crystal	symmetry	system	method	remark	EA [eV]	expt.
ordered Mg0.5Cd0.5Te	No. 156	(11-20) surface, 6.9 Å thick	HSE06@PBE	-	3.14	-
ilmenite-type ZnTiO3	R-3	(0001) surface, 18.4 Å film	r2SCAN	-	3.06	-
ZrSSe	No. 156	freestanding sheet, thickness 1 layer	rev-vdW-DF2	doubtful	5.32	-
SnGeSi	No. 44	(1 0 0) surface, 6.2 Å slab, dangling bonds saturated with H	PBEsol	-	3.64	-
brizziite (NaSbO3)	-	(11-20) surface, 8.0 Å thick	HSE06	-	4.48	-
GaAlPSb	No. 160	(11-20) surface, 4.1 Å thick	PBE	-	3.71	-
Ta2O5	No. 59	(0 1 0) surface, 19.5 Å thick	PBEsol	-	4.71	Ta2O5 (phase not stated): electron affinity 3.2 eV
MoSeTe	-	V_Te^{0} center (site 2 of 2) in a sheet, supercell of 36 atoms	LDA	doubtful	5.14	-
Y2ScAlO6	-	(11-20)-cut slab, approx. thickness 8 Å, Se instead of the outermost O	PBEsol	-	4.22	-
rock-salt NaCl	Fm-3m	(110) surface, 6.0 Å film	PBE0@PBE	-	1.47	NaCl (Fm-3m): electron affinity 0.5 eV (single crystal, from Ag vacuum threshold minus Ag contact barrier, internal photoemission threshold)
ordered Sn0.5Si0.5O2	No. 113	(1 0 0) surface, 9.1 Å thick	LAK	-	4.94	-
Sb2Te3	No. 166	freestanding sheet, 2L	r2SCAN+D4	-	4.17	-
1T-PtSe2	-	freestanding sheet, 2L	r2SCAN	-	4.61	-
gamma-Y2Si2O7	No. 14	(0 1 0) surface, 16.2 Å thick	PBEsol	-	2.30	-
Li5AlO4	No. 59	(0 1 0) surface, 12.8 Å thick	TPSS	-	1.35	-
gamma-CuBr	F-43m	(110) surface, 11.8 Å film	PBEsol	doubtful: the cells may differ in a second way, such as a distortion that only some of them made, so their differences needn't come from the stated change	4.05	-
4H-SnS2	-	freestanding sheet, 2L	HSE06@PBE	-	5.04	SnS2 (P-3m1): electron affinity 4.16 eV (single crystal, 300 K, slight surface contamination, possible band bending, XPS and IPES)
ordered Ge0.5Si0.5O2	No. 31	(1 0 0) surface, 4.2 Å thick	PBE+D3(BJ)	-	7.03	-
CdZn2Te3	No. 156	(11-20) surface, 8.9 Å thick	PBE	-	3.70	-
Ga3SbAs2	P3m1	(11-20) surface, 8.4 Å film	PBE	-	3.91	-
rock-salt CaTe	No. 225	(1 1 0) surface, 8.9 Å thick	PBE+D3(BJ)	-	2.87	CaTe (Fm-3m): electron affinity 3.53 eV (temperature dependence of conductivity and thermionic emission)
InGaAl2P4	No. 160	(11-20) surface, 7.9 Å thick	PBE	-	4.28	-
chalcopyrite CuGaSe2	I-42d	(110) surface, 4.0 Å film	PBEsol	-	3.69	CuGaSe2 (I-42d): electron affinity 4 eV
CdSnS3	No. 148	(11-20) surface, 6.6 Å thick	PBE	-	4.79	-
Te2Se	No. 5	(1 0 0) surface, 7.2 Å thick	HSE03	-	3.94	-
α-quartz SiO2	P3121	(0001) surface, 5.5 Å film	PBE	-	4.65	SiO2 (amorphous): electron affinity 0.9 eV (298 K)
WMoSTe3	No. 26	freestanding sheet, thickness 1 layer	rev-vdW-DF2	doubtful	3.78	-
In2AlP3	No. 44	(0 1 0) surface, 18.2 Å thick	r2SCAN+D3(BJ)	-	4.00	-
W2MoS6	No. 8	freestanding sheet, thickness 1 layer	HSE06@PBE	-	3.51	-
2H-WS2	-	freestanding sheet, 3L	r2SCAN+D3(BJ)	-	3.96	WS2 (R3m): electron affinity 3.62 eV (film, 1 layer, inverse photoemission with UPS)
AuTeI	No. 14	(0 0 1) surface, 14.3 Å thick	PBEsol	-	4.88	-
Ge5STe4	Cm	(010) surface, 4.1 Å film	HSE06	-	3.86	-